When rhombohedral TiCl2 in R3m is calculated with optB88-vdW//rev-vdW-DF2 (remark: not checked against measurements), the E_f is -1.79 eV/atom. Measurements on TiCl2 (P-3m1) find a formation enthalpy of -123 kcal/mol (298 K).
When AlB2-type TiB2 is calculated with optB88-vdW//rev-vdW-DF2 (remark: not checked against measurements), the E_f is -1.06 eV/atom. In the lab, it shows a formation enthalpy of -294.1 kJ/mol (298 K, calorimetry).
We ran rev-vdW-DF2 on WC-type MoC (remark: not checked against measurements) and found that its E_f is -0.20 eV/atom. Experiment gives it a formation enthalpy of -8.4 kJ/mol (simple hexagonal, 298 K).
We ran optB88-vdW//rev-vdW-DF2 on CsCl-type IrAl and found that its E_f is -0.95 eV/atom. Measurements on it find a formation enthalpy of -185.5 kJ/mol (powder, direct synthesis calorimetry).
We ran RPBE//rev-vdW-DF2 on orthorhombic W3O8 in Pbam (remark: not checked against measurements) and found that its E_f is -1.94 eV/atom. As measured, W3O8 (phase not stated) has a formation enthalpy of -2232.2 kJ/mol, or -2.1032 eV/atom (298 K).
We ran RPBE on rescaled r2SCAN geometries on cubic VC in Fm-3m (remark: run without spin, though r2SCAN would give the crystal moments) and found that its E_f is -0.48 eV/atom. Experimentally, it has a formation enthalpy of -102 kJ/mol (NaCl type, 298 K).
When Ni3N in P6322 is calculated with r2SCAN+rVV10//rev-vdW-DF2 (remark: not checked against measurements), the E_f is 0.00 eV/atom.
When tetragonal NbP in I4_1md is calculated with rev-vdW-DF2 (remark: not checked against measurements), the E_f (from solid Nb and black phosphorus) is -1.04 eV/atom.
When monoclinic RhBr3 in C2/m is calculated with r2SCAN+rVV10//rev-vdW-DF2 (remark: not checked against measurements; has imaginary modes), the E_f (from solid Rh and Br₂ gas) is -0.80 eV/atom.
We ran r2SCAN+rVV10//rev-vdW-DF2 on β-Ta2H in C222 (remark: not checked against measurements) and found that its E_f is -0.20 eV/atom. Measurements on Ta2H (phase not stated) find a formation enthalpy of -32.6 kJ/mol (single crystal, 298 K).
When orthorhombic WF6 is calculated with rev-vdW-DF2 (remark: not checked against measurements; has imaginary modes), the E_f is -2.77 eV/atom. Experiment gives WF6 (phase not stated) a formation enthalpy of -418.2 kcal/mol (solid, referred to 298 K, above its melting point).
We ran RPBE//rev-vdW-DF2 on hexagonal Co2Al5 in P6_3/mmc and found that its E_f is -0.43 eV/atom. As measured, it has a formation enthalpy of -294 kJ/mol, or -0.435 eV/atom (ε).
We ran r2SCAN on orthorhombic TiSi2 in Fddd and found that its E_f is -0.53 eV/atom. In experiments on it, the formation enthalpy is -42.9 kcal/mol (orthorhombic).
When tetragonal Ti5Si4 in P4_12_12 is calculated with RPBE//rev-vdW-DF2, the E_f is -0.77 eV/atom. As measured, it has a formation enthalpy of -707 kJ/mol, or -0.814 eV/atom (direct reaction calorimetry).
We ran r2SCAN+rVV10//rev-vdW-DF2 on monoclinic TiCl4 in P2_1/c (remark: not checked against measurements; has imaginary modes) and found that its E_f is -1.89 eV/atom.
When NbO2 in I41/a is calculated with optB88-vdW//rev-vdW-DF2 (remark: not checked against measurements), the E_f is -2.81 eV/atom. As measured, NbO2 (I) has a formation enthalpy of -794.96 kJ/mol (single crystal, 298.15 K, oxygen bomb calorimetry).